Computed values

evGW@r2SCAN run on germanium disulfide (I-42d, #122) finished: theoretical band gap = 4.71 eV; vs experiment: GeS2 (phase not stated): band gap 3.4 eV
PBEsol run on CoRuHf4 (I422, #97) (remark: without LO-TO splitting) finished: highest phonon wavenumber at q = 0 (without LO–TO splitting) = 250 1/cm
r2SCAN run on VTi3C2P2 (P3m1, #156) finished: electronic density of states near the Fermi level (within about 0.2 eV) = 0.456 states/eV per atom
LDA run on AlCs2H5 (P4/mmm, #123) finished: me* = 0.45 m₀
PBEsol run on Ti3Ir (Cmcm) finished: volume per atom = 15.2 Å3/atom; vs experiment: Ti3Ir (Pm-3n): volume 15.71 Å³/atom (diffraction)
MACE-MPA-0 (machine-learned potential) run on PdFe4Cr (F-43m, #216) finished: min. optical phonon freq. at Γ (imag. as negative) = 128.8 1/cm
WC run on PdLaGe2Si (I4mm, #107) finished: electronic density of states near the Fermi level (within about 0.2 eV) = 0.272 states/eV per atom
LDA run on RuSrCs2O6 (Fm-3m, #225) finished: formation enthalpy = -1.84 eV per atom
rigid-ion Morse (force field) run on rhombohedral tricalcium silicate (R3m, #160), -1.2% (10-10) biaxial strain finished: elastic strain energy = 2.215 meV/atom, mean in-plane stress σ∥ (positive = tensile) = -2.169 GPa
LDA run on NbTaCa4P6 (C2, #5) finished: theoretical band gap = 0.00 eV
SG4 run on CaMg2Sb2 (P-3m1), +1.5% uniaxial strain along [11-20], other dimensions held finished: elastic strain energy = 1.527 meV/atom, applied uniaxial stress (σ > 0 for tension) = 1.191 GPa
PBEsol run on K3Rh3TeSe5 (Cm) finished: formation enthalpy = -0.70 eV per atom
r2SCAN run on TlCs2Cl3 (Immm, #71) finished: formation enthalpy = -1.88 eV per atom
r2SCAN+D3(BJ) run on spinel cadmium aluminate finished: static dielectric constant ε0 = 9.0
HSE06 run on IrNiRu2Sr2As4 (C222, #21) finished: electronic density of states near the Fermi level (within about 0.2 eV) = 0.359 states/eV per atom
HSE06 run on AlInCu2Pt2Ti2 (P-4m2, #115) finished: formation enthalpy = -0.72 eV per atom
optB88-vdW run on Be2CdZn2Te5 (R3m) finished: volume per atom = 27.8 Å3/atom
PET-MAD-S 1.6 (machine-learned potential) run on AlInHgTe4 (I-4, #82) finished: volume per atom = 34.9 Å3/atom
DD-r2SCANH run on wolframite-type indium tantalate, under +2.25% shear between [100] and [010] finished: theoretical band gap = 6.20 eV
LDA (VWN) run on gold difluoride (Cmce, #64), uniaxial [001] strain of +1% finished: electronic density of states near the Fermi level (within about 0.2 eV) = 0.483 states/eV per atom
PBEsol run on cobalt digermanide (Cmce, #64) (remark: without LO-TO splitting) finished: highest phonon wavenumber at q = 0 (without LO–TO splitting) = 299 1/cm
PET-OMAD-S (machine-learned potential) run on Mo2RuNi (P4/mmm) (remark: without LO-TO splitting) finished: highest phonon wavenumber at q = 0 (without LO–TO splitting) = 223 1/cm
PBEsol run on Cu2ZnSiS4 (Pmn21), -0.75% biaxial strain in the (001) plane finished: min. optical phonon freq. at Γ (imag. as negative) = 63.05 1/cm, mean clamped-ion dielectric constant = 7.712, n∞ (orientational average) = 2.777
HSEsol run on In2Ir3CoZr2 (C222, #21), (010) in-plane biaxial strain of +3%, no out-of-plane cell relaxation finished: electronic density of states near the Fermi level (within about 0.2 eV) = 0.210 states/eV per atom, elastic strain energy = 39.53 meV/atom, mean in-plane stress σ∥ (positive = tensile) = 12.18 GPa
HSE06 run on ZrTiV4 (F-43m) finished: electronic density of states near the Fermi level (within about 0.2 eV) = 1.677 states/eV per atom
HSE06 run on InYS2 (R3m, #160) finished: mass density = 4.287 g/cc, avg. NN distance rNN = 2.833 angstrom, unit-cell edge length a = 3.968 angstrom, length of lattice vector c = 22.83 angstrom, average distance from the Y site to its 6 nearest neighbors = 2.742 angstrom
LDA run on IrSi2 (Pnnm, #58) finished: theoretical band gap = 0.00 eV
PBEsol run on BiCsN (C2/m, #12), +1% (010) biaxial strain finished: volume per atom = 36.6 Å3/atom
LDA run on Bi2Sr3Se6 (R-3m, #166) (remark: doubtful: it includes the strain energy of another functional's geometry) finished: formation enthalpy = -1.37 eV per atom
r2SCAN run on wurtz-stannite GaCd2AgS4 (remark: without LO-TO splitting) finished: highest phonon wavenumber at q = 0 (without LO–TO splitting) = 348 1/cm
r2SCAN run on ZnAg2SiS4 (Pc, #7) finished: d_min(Ag–first shell) = 2.514 angstrom, longest Ag–neighbour distance in the first coordination sphere = 2.614 angstrom
PBEsol+SOC run on CsCl-type HfCo finished: theoretical band gap = 0.00 eV